## Cd₂SiGeN₄ (space group P3m1, trigonal), 1/1 SL
PET-MAD-S 1.6 (machine-learned potential) results
volume per atom: 12.8 A^3/atom

## Nb₂Mo₂W₂IrPt (space group P1, triclinic), 2/2 SL
DFT (LDA) results
volume per atom: 15.5 A^3/atom

## InGaAl₂N₄ (space group Pm, monoclinic), 2/2 SL
MACE-MPA-0 (machine-learned potential) results
volume per atom: 12.1 A^3/atom

## cubic perovskite strontium stannate
PET-OMAD-S (machine-learned potential) results
volume per atom: 13.4 A^3/atom
experimental value: SrSnO3 (Pnma): volume = 13.07 Å³/atom (diffraction)

## AgAu (space group P4/mmm), 3 + 3 superlattice
MACE-MPA-0 (machine-learned potential) results
volume per atom: 18.0 A^3/atom

## AlInGa₂As₄ (space group P-4m2, tetragonal), 1/1 SL
MACE-MPA-0 (machine-learned potential) results
volume per atom: 25.0 A^3/atom

## tausonite (strontium titanium oxide)
DFT (PBEsol) results
volume per atom: 11.8 A^3/atom
experimental value: volume = 11.91 Å³/atom (diffraction)

## Pd₂GeSi (space group Pmc2₁, orthorhombic)
PET-OMat-S (machine-learned potential) results
volume per atom: 15.9 A^3/atom

## Mo2TeSSe2 (space group R3m), 2 + 2 superlattice
PBE+D3(BJ) results
volume per atom: 20.1 A^3/atom

## ScAlB₂N₄ (space group P3m1, trigonal), 2/2 SL
PET-MAD-S 1.6 (machine-learned potential) results
volume per atom: 9.1 A^3/atom

## InBSb2 (space group P-4m2)
PET-MAD-S 1.6 (machine-learned potential) results
volume per atom: 25.6 A^3/atom

## Cu₂ClBr (space group Pmc2₁, orthorhombic)
DFT (PBEsol) results
volume per atom: 20.1 A^3/atom

## MgSn₂I₆ (space group P-31m, trigonal)
DFT (LDA) results
volume per atom: 36.4 A^3/atom

## Zn2SeS (space group P3m1), 2 + 2 superlattice
PBE+D3(BJ) results
volume per atom: 21.0 A^3/atom

## LuSbPNF₂ (space group Pmm2, orthorhombic), 1/1 SL
DFT (PBE) results
volume per atom: 16.7 A^3/atom

## Nb4AlGaC2 (space group P-6m2), 1 + 1 superlattice
PET-OMat-S (machine-learned potential) results
volume per atom: 14.8 A^3/atom

## rutile (titania)
DFT (LDA) results
volume per atom: 10.1 A^3/atom
experimental value: volume = 10.38 Å³/atom (diffraction)

## Fe₂Pt₄CuNi (space group P4/mmm, tetragonal), 1/1 SL
MACE-MPA-0 (machine-learned potential) results
remark: not the ground state
volume per atom: 13.9 A^3/atom

## Zn₃Cd₃S₂Se₂Te₂ (space group Pc, monoclinic), 2/2 SL
Stillinger-Weber (force field) results
volume per atom: 26.0 A^3/atom

## SrLaGe4 (space group P6/mmm), 1 + 1 superlattice
DFT (LDA) results
volume per atom: 23.4 A^3/atom

## TaMo (space group P4/mmm, tetragonal), 3/3 SL
PET-MAD-S 1.6 (machine-learned potential) results
volume per atom: 16.8 A^3/atom

## B2NP (space group R3m)
DFT (LDA) results
volume per atom: 8.5 A^3/atom

## VW (space group P4/nmm), 2 + 2 superlattice
PET-OMat-S (machine-learned potential) results
volume per atom: 14.8 A^3/atom

## MoWGe2Si2 (space group P4mm), 2 + 2 superlattice
DFT (PBE) results
volume per atom: 14.5 A^3/atom